Calculated properties

We ran DFT (PBE) on the (11-20) surface of ZrMoN2 [P-6m2] (6.0 Å film) and found that its work function φ is 3.65 eV.
When calcium zirconium trioxide (CaZrO3) [P3m1, No. 156] is calculated with LAK (remark: doubtful), the electron effective mass is 1.24 m0.
We ran RPBE on a bismuth atom occupying a zirconium lattice site (Bi_{Zr}) in hafnium zirconate (HfZrO4) [P-4m2, No. 115] (substitution level 1/4) and found that its total spin moment per cell is 1 μB and its largest local spin magnetic moment μ_spin is 0.152 μB.
When GaMoAs(100) [I4mm, No. 107] (thickness t = 4.9 Å) is calculated with r2SCAN meta-GGA, the electronic DOS in a window of about ±0.2 eV centered on the Fermi energy is 0.479 states/eV per atom.
We ran DFT-LDA on a zinc atom occupying an indium lattice site (Zn_{In}) (site 3 of 3) in GaIn3O6 [R3, No. 146] (substitution level 1/12) (remark: doubtful: it includes the strain energy of another functional's geometry) and found that its substitution energy is 2.35 eV.
When CoTiSi(10-10) [P-62m, No. 189] (thickness t = 5.2 Å) is calculated with MACE-MPA-0 (machine-learned potential), the surface energy per unit area is 2.65 J m-2.
We ran DFT (PBEsol) on GeSi3(11-20) [P3m1, No. 156] (11.7 Å thick hydrogen-passivated film) and found that its ionisation energy is 4.53 eV.
We ran GLLB-SC on ZnCdTe2(11-20) [R3m, No. 160] (thickness t = 8.9 Å) and found that its calculated electronic band gap is 2.73 eV.
We ran DFT (PBE) on a neutral N vacancy (next to 1 Al) in YGaAl2N4 [P3m1] (32-atom cell) and found that its total spin moment per cell is 0.999 μB and its largest local spin magnetic moment μ_spin is 0.171 μB.
When SiGe [Pmma, No. 51] is calculated with HSE06@PBE, the calculated minimum direct band gap is 1.136 eV.
When ScZnInO4 [R3m] is calculated with DFT (PBEsol), the orientationally averaged effective hole mass (harmonic average) is 1.906 m0, the G_H is 52.83 GPa, the isotropic Young's modulus in the Voigt–Reuss–Hill (VRH) scheme is 142.4 GPa, the elastic stiffness coefficient c11 is 248.4 GPa and the elastic stiffness coefficient c12 is 155.5 GPa.
When brucite MgH2O2 [P-3m1] is calculated with PBE+D3, the V/N is 7.9 A^3/atom. In the lab, it shows a volume of 8.15 Å³/atom (diffraction).
We ran DFT (PBEsol) on a neutral germanium-on-zirconium antisite defect (Ge_{Zr}) in TiZrGe2 [Pmma, No. 51] (32 atoms per supercell) and found that its average outward relaxation of the first-neighbor shell around the defect is -0.020 Å and its max. displacement of host atoms is 0.309 Å.
When PdLi2O2(010) [Immm, No. 71] (thickness t = 5.7 Å) is calculated with HSE06@PBE, the calculated minimum direct band gap is 3.251 eV.
We ran HSE06@PBE on AlGaInAs3(11-20) [P3m1, No. 156] (thickness t = 6.2 Å) and found that its calculated electronic band gap is 0.90 eV.
We ran r2SCAN meta-GGA on a copper atom occupying a nickel lattice site (Cu_{Ni}) in Ni2Co3Si10 [P-1, No. 2] (substitution level 1/4) and found that its substitution energy is 1.64 eV.
When Bi3SbS3Te3 [Pm, No. 6] is calculated with PET-MAD-S 1.6+D3(BJ) (machine-learned potential), the V/N is 29.7 A^3/atom.
When hexagonal Pd2Ge [P-62m] is calculated with DFT (PBE) (remark: doubtful: it includes the strain energy of another functional's geometry), the formation energy per atom is -0.52 eV per atom.
We ran DFT (PBE) on an antimony atom occupying a cadmium lattice site (Sb_{Cd}) (site 4 of 4) in ZnCd4MgTe6 [Cm, No. 8] (substitution level 1/12) and found that its substitution energy is 2.15 eV.
We ran rev-vdW-DF2 on Sb4Se3Te3 [C2/m, No. 12] and found that its lattice parameter a is 19.78 Å, its unit-cell parameter b is 4.191 Å, its c-axis length is 7.260 Å, its theoretical density is 6.149 g/cc, its avg. NN distance r_NN is 2.914 Å and its ∠(a, c) of the conventional cell is 96.72 deg.
When Ga15GeAs11Sb3 [Cm, No. 8] is calculated with DFT-LDA, the lattice parameter a is 6.995 Å, the unit-cell parameter b is 12.12 Å and the c-axis length is 16.66 Å.
We ran PET-OMat-S (machine-learned potential) on r-Al2Ti and found that its formation energy per atom is -0.44 eV per atom.
We ran DFT (PBEsol) on an aluminum atom occupying a tin lattice site (Al_{Sn}) in SnSiGe2 [P3m1, No. 156] (substitution level 1/9) and found that its substitution energy is 0.10 eV.
We ran HSE06@PBE on ZnCd2Te3(100) [Imm2, No. 44] (thickness t = 8.9 Å) and found that its calculated electronic band gap is 2.23 eV.
We ran DFT (PBEsol) on C15 Ni2Ca [Fd-3m, No. 227] and found that its lattice parameter a is 7.071 Å. Experimentally, it has a = 7.251 Å (cubic Laves phase, powder, X-ray diffraction).
When a nickel atom occupying an iridium lattice site (Ni_{Ir}) in AlCu6Ir [P4/mmm, No. 123] (substitution level 1/4) is calculated with LDA (VWN), the electronic DOS in a window of about ±0.4 eV centered on the Fermi energy is 0.372 states/eV per atom.
We ran PET-OMat-S+D3(BJ) (machine-learned potential) on Zn4MgSSe4 [R3m, No. 160] and found that its lowest Γ-point phonon frequency excluding acoustic modes (imaginary reported as negative) is 33.13 1/cm.
We ran vdW-DF-cx on the (111) surface of K2S [Fm-3m] (8.3 Å film) and found that its ionisation energy is 2.85 eV.
We ran DFT (PBE) on Mo2TiHfO8 [P2, No. 3] and found that its average bond length from Mo to its 6 closest atoms is 2.028 Å.
We ran DFT (PBE) on rock-salt silver monochloride(001) (thickness t = 11.2 Å) and found that its avg. NN distance r_NN is 2.773 Å, its distance between the top and bottom atomic planes of the slab is 8.558 Å and its minimum atomic pair distance r_min is 2.746 Å.
When β-trisilicon tetranitride(0001) [P63/m, No. 176] (thickness t = 5.8 Å) is calculated with AM05, the ionisation energy is 6.04 eV.
When Ge2SbAlSe5 [P3m1, No. 156] is calculated with WC, the calculated electronic band gap is 0.28 eV.